Computed values

Compound	Symmetry	Method	Computed band-gap energy [eV]	observed
Ga4Se3S	Pmc21	LDA	0.98	-
demicheleite-(Cl) (bismuth sulfochloride)	-	HSE06@PBE	2.49	band gap 1.89 eV (experimental value quoted from Springer Materials)
La3Pt2AuIn3	P-62m, No. 189	HSE	0.00	-
SnSi3O8	P-4m2, No. 115	HSE	5.58	-